* ordered W0.75Mo0.25O3 in I4mm: GW (G₀W₀@r2SCAN) calculated E_g^dir 1.093 eV, optical transition energy (median) 5.368 eV
* InScCl6 in C2: RS-DDH calculated E_g^dir 6.108 eV
* monoclinic cadmium metasilicate, under uniaxial strain of +2% in the [010] direction, other dimensions fixed: HSE calculated E_g^dir 4.402 eV; vs experiment: unstrained CdSiO3 (P21/c): band gap 5.1 eV (powder, 10 K, synchrotron UV-VUV luminescence excitation edge)
* C6H12Te2 in P-1: optB88-vdW calculated E_g^dir 1.270 eV
* GeSi5 in P3m1, under uniaxial strain of +2.4% in the [11-20] direction, other dimensions fixed: GFN1-xTB (tight binding) calculated E_g^dir 0.759 eV
* InGaS3 in P61, -1% biaxial strain in the (0001) plane: HSE calculated E_g^dir 3.282 eV, E_strain 1.067 meV atom⁻¹, mean in-plane stress (negative in compression) -0.649 GPa; vs experiment: unstrained InGaS3 (P61): band gap 2.73 eV (imaging spectroscopic ellipsometry)
* Sr2AuP in R3m: HSE calculated E_g^dir 1.160 eV, isotropic shear modulus μ (Hill approximation) 15.57 GPa, VRH-averaged elastic modulus E 39.83 GPa, C11 57.79 GPa, C12 21.87 GPa, C13 16.58 GPa
* bismuth oxyselenide in I4/mmm, under uniaxial strain of +0.75% in the [100] direction: r2SCAN0 calculated E_g^dir 3.058 eV, E_strain 0.436 meV atom⁻¹, uniaxial tensile stress (negative in compression) 1.040 GPa
* calcium peroxide in I4/mmm, 8 GPa: HSE calculated E_g^dir 4.838 eV
* CB4Cl6O in R3m, 1 GPa: B1WC calculated E_g^dir 5.358 eV
* Rb2SnCl4 in C2/m: r²SCAN calculated E_g^dir 3.143 eV
* barium orthosilicate in P21/m, (100) in-plane biaxial strain of -3.6%: r2SCAN50 calculated E_g^dir 9.384 eV
* Sr3AsClBr2 in P4/mmm: TM calculated E_g^dir 1.541 eV
* yttrium fluoride in P63/mmc, at the lattice parameters of PuF3: HSE calculated E_g^dir 9.373 eV
* Rb2PdS2 in Cmc21: GGA-PBEsol calculated E_g^dir 1.496 eV
* Tl3AsS3 in R3m: GW (G₀W₀@PBE) calculated E_g^dir 1.299 eV
* MgAlNO in Pmc21: HSE calculated E_g^dir 4.653 eV, hole effective mass (harmonic mean over directions) 1.388 mₑ
* Ba3ZrTi2O9 in Amm2, (001) in-plane biaxial strain of -0.5%: HSE calculated E_g^dir 3.690 eV
* AgFe2SbTe4 in Aem2, +2.4% (001) biaxial strain, out-of-plane dimension fixed: HSE (remark: doubtful) calculated E_g^dir 0.549 eV
* Ce2HfO6 in P-3m1: WC calculated E_g^dir 1.662 eV
* HfGeSeTe3 in Cmc21: HSE06+D3(BJ) calculated E_g^dir 1.124 eV
* Mg4BiSe2Cl in I4/mmm: GGA-PBEsol calculated E_g^dir 1.416 eV
* CdHg3Zn3Te7 in R3m, (0001) in-plane biaxial strain of +2.4%: HSE calculated E_g^dir 0.726 eV
* Ag2ZnIn2S5 in Cm: GW (G₀W₀@r2SCAN) calculated E_g^dir 1.176 eV
* Ti2RuNiBi2 in I-42d, (001) in-plane biaxial strain of +1.6%: PBE0-1/3 calculated E_g^dir 1.750 eV
* 9R-BaGeO3 in R-3m: HSE calculated E_g^dir 3.967 eV, isotropic shear modulus μ (Hill approximation) 73.27 GPa, VRH-averaged elastic modulus E 184.2 GPa, C11 231.0 GPa, C12 79.03 GPa, C13 47.45 GPa
* CoSCl in C2/m: DD-RSH-CAM calculated E_g^dir 3.051 eV
* CaInBr3 in R3m: QSGW calculated E_g^dir 6.328 eV
* wurtzite-stannite Cu2CdSiS4, 2.5 GPa: HSE calculated E_g^dir 2.487 eV, optical transition energy (median) 7.149 eV; vs experiment: Cu2CdSiS4 (orthorhombic, Pmn21) at ambient pressure: band gap 2.45 eV
* delafossite YCuO2 in R-3m, -2.4% biaxial strain in the (10-10) plane: QSGW calculated E_g^dir 5.387 eV
* Li3VTe4 in P-43m: TASK calculated E_g^dir 1.641 eV
* BaGe7P12 in R-3: HSE calculated E_g^dir 1.775 eV